DFT results

compound & space group & case & theory & remark & theoretical VBM–CBM gap [eV] & experimental value \\
\hline
RbMgTlF4 & I4mm & +1.2% biaxial strain in the (001) plane & LDA & - & 4.00 & - \\
tetragonal WPd2Ag & P4/mmm & - & PBEsol & - & 0.00 & - \\
orthorhombic NBT & Imm2 & at the lattice parameters of NaBiHf2O6 & MS2 & - & 3.00 & unstrained NaBiTi2O6 (alloy, R3c): band gap = 3.26 eV (diffuse reflectance) \\
trigonal SrPbSO6 & P312 & at the lattice parameters of CaPbSO6 & WC & - & 1.45 & - \\
monoclinic Zr2PbGeS6Se2 & Cm & under 4.5 GPa pressure & HSE06+D3(BJ) & - & 0.91 & - \\
Cd2Zn3S4Te & R3m & - & r2SCAN & doubtful: the gap is so narrow that the bands may be crossed or inverted & 0.04 & - \\
trigonal GaBNP & P3m1 & - & r2SCANh & - & 1.35 & - \\
monoclinic Ta2Mo2CN & Pm & - & HSE06 & - & 0.00 & - \\
Cu2GeS3 & P31m & - & HSE12s & - & 0.00 & Cu2GeS3 (Cc): band gap = 1.65 eV (powder, 295 K, quantum-efficiency edge) \\
Na3TaSe4 & I-42m & at 1.5 GPa & TASK & - & 3.33 & - \\
trigonal NbTiMoS6 & P3m1 & - & MS-B86bl & - & 0.00 & - \\
trigonal PdZn2 & P-3m1 & - & M06-SX & - & 0.00 & - \\
trigonal Cu2Ga3 & P-3m1 & +2.25% uniaxial deformation along [0001], cell otherwise fixed & r2SCAN+D3(BJ) & - & 0.00 & - \\
tetragonal In2PdNi & P4/mmm & +6.75% [001]/[100] shear strain & LDA & - & 0.00 & - \\
triclinic Hf2NbV5S12 & P1 & (001) plane strained biaxially by +2.4% & r2SCAN & - & 0.74 & - \\
monoclinic IrAgCu3 & Cm & (001) plane strained biaxially by +3.6% & HSE12s & - & 0.00 & - \\
rhombohedral ScAlN2 & R3m & (11-20) plane strained biaxially by -1% & PBEsol & - & 2.92 & - \\
Mg2Ge4TeS2Se3 & Cm & - & r2SCANh+SOC & - & 0.94 & - \\
rhombohedral Ga3AlPAs3 & R3m & (11-20) plane strained biaxially by +2.4% & rev-vdW-DF2 & - & 0.39 & - \\
TaVTi4Ga2 & I4/mmm & +1% biaxial strain in the (001) plane & PBEsol & - & 0.00 & - \\
tetragonal AuIn5S4Se4 & P-42m & at the lattice parameters of AgIn5S4Se4 & HSE06 & - & 0.91 & - \\
tetragonal BaMg2Sb2 & I4/mmm & at the lattice parameters of BaMg2Bi2 & HSE06 & - & 0.96 & - \\
trigonal Hg6SSe5 & P3m1 & at the lattice parameters of Cd6SSe5 & HISS & - & 0.26 & - \\
tetragonal aluminium thiophosphate & I-4 & - & HSE06@PBE & - & 3.30 & - \\
Ti6Ga2BC & C2/m & - & HSE06 & - & 0.00 & - \\
tetragonal Mg2Sc2Au4B & I4/mmm & - & r2SCAN+SOC & - & 0.00 & - \\
cubic VW & Pm-3m & periodic 1/1 multilayer & HSE06 & - & 0.00 & - \\
cubic Mn2FeGe & F-43m & - & PBEsol & doubtful & 0.00 & - \\
InAl3P2As2 & Amm2 & +3.6% uniaxial strain along [100], other dimensions held & PBE0 & - & 2.75 & - \\
Ba6HfO8 & Fm-3m & - & HSE06 & - & 3.83 & - \\
monoclinic InGa3As4 & Pm & - & PBE0 & - & 1.46 & In0.25Ga0.75As (alloy, F-43m): band gap = 1.18 eV (film, strained on GaAs, optical measurement) \\
CsRbMg2As2 & P4mm & on the lattice of CsRbMg2P2 & DD-r2SCANH & - & 2.45 & - \\